DFT results

GGA-PBE predicts that LaSi2 (space group I4/mmm) has a cell volume per atom of 26.0 Å³ per atom.
GGA-PBE predicts that alpha-germanium (under an applied pressure of 6 GPa) has a cell volume per atom of 22.1 Å³ per atom. In the lab, Ge (Fd-3m) at ambient pressure shows a volume of 22.64 Å³/atom (298 K, diffraction).
GFN1-xTB (tight binding) gives zinc-blende Si0.5Ge0.5 (under an applied pressure of 0.5 GPa) a cell volume per atom of 23.0 Å³ per atom.
WC predicts that CNNaO (space group R3m, No. 160) has a cell volume per atom of 14.6 Å³ per atom. In the lab, it shows a volume of 13.93 Å³/atom (diffraction).